## P2Se5 (space group Fdd2)
PBEsol results
volume: 28 Å³ per atom
expt.: P2Se5 (P21/c): volume = 26.97 Å³/atom (295 K, diffraction)

## Sn2Cd2AsP3 (space group Pc)
r2SCAN+D3(BJ) results
remark: doubtful: it includes the strain energy of another functional's geometry
energy relative to the C2 order: 31.16 meV/atom

## Sc2In3AlN6 (space group Fmmm), Fmmm order with 50% unlike pairs
PBEsol results
remark: doubtful: it includes the strain energy of another functional's geometry
energy relative to the Pmmm order: -6.099 meV/atom

## ordered Si0.5Ge0.5 (space group P3m1), -1.5% axial strain in the [1-100] direction
Tersoff (force field) results
energy relative to the unstrained cell: 2.193 meV/atom
uniaxial stress, positive in tension: -2.187 GPa